CsP3Zn4 (P4/mmm), +2.4% axial strain in the [001] direction
functional: PBEsol
remark: doubtful: the smearing may have much effect on the result
lowest optical phonon at the zone centre (negative if imaginary): -68.87 cm⁻¹

Rh5W3 (Amm2)
functional: PET-OMat-S (machine-learned potential)
shear modulus (Hill average): 132.4 GPa
Young's modulus (Hill average): 341.7 GPa
Poisson's ratio (Hill average): 0.291
longitudinal speed of sound in a polycrystal: 5.451 km/s
transverse speed of sound in a polycrystal: 2.962 km/s
elastic Debye temperature: 401.9 K

GeHf2O8Ti (Cmmm)
functional: PBEsol
formation energy: -2.99 eV/atom

CO3Sr (R3m), +2% axial strain in the [1-100] direction
functional: PBEsol
static dielectric constant: 9.1
experimental value: unstrained CO3Sr (strontianite, Pnma): static permittivity 8.85 (at 167 kHz)

Cs2AuAs (Cmcm), -0.75% biaxial strain in the (001) plane
functional: r2SCAN
remark: doubtful
static dielectric constant: 13.4

B2 IRb
functional: r2SCAN
density: 4.048 g/cm³
mean distance to the nearest neighbour: 3.839 Å
lattice constant a: 4.433 Å
shortest distance from Rb to another atom: 3.839 Å
experimental value: IRb (NaCl structure, Fm-3m): density 3.564 g/cm³

NaScCdCl6 (P3)
functional: HSE06
density: 3.214 g/cm³
mean distance to the nearest neighbour: 2.652 Å
lattice constant a: 8.113 Å
lattice constant c: 3.563 Å
mean distance from the Cl site to its first shell of neighbours: 3.227 Å

Co4Ge2Ni3 (P-3m1)
functional: r2SCAN
remark: doubtful
volume: 11.2 Å³/atom

HfS2 (R-3m)
functional: vdW-DF-C09
computed smallest direct gap: 1.820 eV

La2Ni8PtSi (Immm)
functional: SevenNet-0 (machine-learned potential)
lowest optical phonon at the zone centre (negative if imaginary): 54.17 cm⁻¹

InK2LiSeTe (I212121)
functional: PBEsol
lowest optical phonon at the zone centre (negative if imaginary): -102.0 cm⁻¹

Al4NbTi3 (Pm)
functional: HSE06
density of states within about 0.4 eV of the Fermi level: 0.412 states/eV per atom
shear modulus (Hill average): 80.11 GPa
Young's modulus (Hill average): 200.5 GPa
highest zone-centre vibration of the computed cell: 376.3 cm⁻¹
energy of mixing from TiAl and NbAl in the Pnma structure: -11.86 meV/atom
Poisson's ratio (Hill average): 0.251

STe5Ti3 (P3m1)
functional: HSE06
computed band gap: 0.00 eV

AlB2-type B2V (P6/mmm), +3% [0001]/[1-100] shear strain
functional: LDA (VWN)
computed band gap: 0.00 eV
experimental value: unstrained B2V (P6/mmm): band gap 0 eV (a metal, no gap)

Rb2SnTe4Zn2 (C2/m)
functional: HSEsol
remark: doubtful
electron effective mass: 0.38 m_e

C2HfSi (Pmc21), (001) biaxial strain, ε∥ = -3.6%, ε⊥ = 0
functional: r2SCAN
energy relative to the unstrained cell: 53.38 meV/atom
mean in-plane stress, positive in tension: -20.07 GPa

ordered Zn0.25Cd0.75O (Pmmm)
functional: RPA@r²SCAN
formation energy: -1.32 eV/atom

Al4Co5Ge (P4/mmm), +0.5% axial strain in the [001] direction
functional: PBEsol
remark: without LO-TO splitting
highest zone-center phonon: 403 cm-1

N2OSiTi (Cc)
functional: LDA
hole mass (harmonic mean over directions): 1.859 m_e

Ca4SeTe3 (Cmmm)
functional: LDA
hole mass (harmonic mean over directions): 0.308 m_e
shear modulus (Hill average): 29.98 GPa
Young's modulus (Hill average): 74.25 GPa
Poisson's ratio (Hill average): 0.238
longitudinal speed of sound in a polycrystal: 4.388 km/s

Ba3NSn (Pm-3m)
functional: HSE06
computed band gap: 0.00 eV

CsRbPdF4 (Pmmm)
functional: SevenNet-l3i5 (machine-learned potential)
formation energy: -2.20 eV/atom

Bi2PdPt2 (R-3m), biaxially strained by +2% in the (0001) plane
functional: r²SCAN+SOC
volume: 21.7 Å³/atom

W2TiCr3 (Amm2)
functional: HSEsol
computed band gap: 0.00 eV

MgNiP (P-6m2)
functional: HSE06
volume: 14.5 Å³/atom

Al5As5Ga2Sb2 (R3m)
functional: PBEsol
remark: doubtful: the gap is so narrow that the bands may be inverted
electron effective mass: 0.35 m_e

Ca2LaO2 (R-3m)
functional: rVV10
computed band gap: 0.00 eV

Au3Ca2Pt (R-3m)
functional: PET-OMat-S (machine-learned potential)
elastic constant C44: 36.68 GPa
Poisson's ratio (Hill average): 0.373
longitudinal speed of sound in a polycrystal: 3.313 km/s
transverse speed of sound in a polycrystal: 1.491 km/s
elastic Debye temperature: 181.8 K

TiPdAuIn (F-43m)
functional: HISS+SOC
computed band gap: 0.00 eV

InO6Sb2Sc (R3)
functional: HSE06
computed band gap: 4.44 eV

Ge2Se (Cmcm), under 2 GPa pressure
functional: rVV10
remark: without LO-TO splitting
highest zone-center phonon: 284 cm-1

alpha-Cl6W
functional: revM11
computed band gap: 7.82 eV